Simulation summary

rock-salt nickel monoxide / LDA (remark: doubtful) / N(E) within ~0.2 eV of E_F 0.886 states/eV per atom / average Fermi velocity 4.279 10⁵ m/s / polycrystalline shear modulus in the Voigt-Reuss-Hill approximation 54.76 GPa / E_VRH 153.3 GPa / C11 370.8 GPa / C12 198.5 GPa [observed: shear modulus 90.77 GPa (single crystal, 298 K), Young's modulus 220 GPa (298 K, fully dense), C11 334 GPa (read from graph), C12 125 GPa (298 K, ultrasonic)]
Ru6MoNb (P4/mmm, tetragonal), under biaxial strain of +3% in the (001) plane / PW91 / N(E) within ~0.2 eV of E_F 1.108 states/eV per atom / strain energy E_s 29.12 meV per atom / mean in-plane stress (negative in compression) 10.03 GPa
Cu2Nb (P6_422, hexagonal) / GGA-PBEsol / N(E) within ~0.2 eV of E_F 0.680 states/eV per atom
TaSi3C2Ge2 (Pm, monoclinic), uniaxial strain ε = -0.8% along [100] / PW91 / N(E) within ~0.2 eV of E_F 0.171 states/eV per atom
AgIn (P3m1) / GGA-PBEsol / N(E) within ~0.2 eV of E_F 0.322 states/eV per atom / average Fermi velocity 10.23 10⁵ m/s
NiPdFe2 (P4/mmm, tetragonal), under biaxial strain of -1.5% in the (001) plane / vdW-DF-C09 / N(E) within ~0.2 eV of E_F 0.607 states/eV per atom / spin polarization P close to the Fermi level -43.67 % / largest atomic spin magnetic moment 2.749 μ_B
MoP (molybdenum monophosphide) (P6_3/mmc, hexagonal), from an initial WZ structure / GGA-PBE / N(E) within ~0.2 eV of E_F 1.013 states/eV per atom / average Fermi velocity 3.733 10⁵ m/s / relative energy E_rel vs. the WC-type polymorph 597.9 meV per atom
HfZr4N5 (Immm) / r²SCAN / N(E) within ~0.2 eV of E_F 0.300 states/eV per atom
InBSb2 (R3m, rhombohedral) / r²SCAN / N(E) within ~0.2 eV of E_F 0.152 states/eV per atom / average Fermi velocity 4.405 10⁵ m/s
cubic perovskite NbBaO3 (Pm-3m, cubic) / WC / N(E) within ~0.2 eV of E_F 0.249 states/eV per atom
PbSiSb2 (R3m, rhombohedral), pressurized to 2 GPa / PBE+SOC / N(E) within ~0.2 eV of E_F 0.398 states/eV per atom
SnCdSTe (P4/mmm, tetragonal) / LDA / N(E) within ~0.2 eV of E_F 0.174 states/eV per atom / average Fermi velocity 7.981 10⁵ m/s
AlAuNa2Cl6 (P4/mmm, tetragonal), in the Na2TlAlCl6 lattice / GGA-PBEsol / N(E) within ~0.2 eV of E_F 0.077 states/eV per atom
PtIr7 (Cmmm, orthorhombic), under biaxial strain of -1.2% in the (010) plane / GGA-PBEsol / N(E) within ~0.2 eV of E_F 0.950 states/eV per atom / strain energy E_s 8.306 meV per atom / mean in-plane stress (negative in compression) -8.112 GPa
SnAg (Pm-3m, cubic) / r²SCAN / N(E) within ~0.2 eV of E_F 0.333 states/eV per atom / average Fermi velocity 12.81 10⁵ m/s
VTi3Si2Ge2 (Pmmm, orthorhombic), under biaxial strain of -1.6% in the (001) plane / r²SCAN (remark: doubtful: the average over energy may be far from the value at the Fermi level itself, and can even change the other way) / N(E) within ~0.2 eV of E_F 0.578 states/eV per atom